Simulation summary

CrWTiC3 (P3m1, trigonal), lattice fixed to that of TiWTaC3 by HSE => calculated VBM–CBM gap 0.00 eV
Ra2AsI (R-3m, rhombohedral), -1% axial strain in the [11-20] direction by HLE17 => calculated VBM–CBM gap 1.97 eV
Ga7P3AsSb3 (R3m) by GGA-PBEsol => ΔHf -0.20 eV per atom
AlLa2SrN (P4/mmm, tetragonal) by OFR2 => volume per atom 26.5 Å³ per atom
Ag3ZnPt4La2 (C222, orthorhombic), +2% biaxial strain parallel to (100), zero out-of-plane strain by r²SCAN (remark: without LO-TO splitting) => highest-frequency Γ mode without LO–TO splitting 160 cm⁻¹
AlPdZrLi (F-43m, cubic) by GGA-PBEsol (remark: doubtful) => average ε∞ 21.33, orientationally averaged refractive index in the long-wavelength limit 4.618
AlAg3 (R-3m, rhombohedral) by GGA-PBEsol => volume per atom 16.4 Å³ per atom
r-boron nitride, (0001)-plane biaxial strain: -1.5% by rev-vdW-DF2 => calculated lowest direct band-gap energy E_dir 4.763 eV [observed: BN (hexagonal (layered), P63/mmc): smallest direct gap 6.42 eV (film, 300 K, photocurrent excitation spectroscopy)]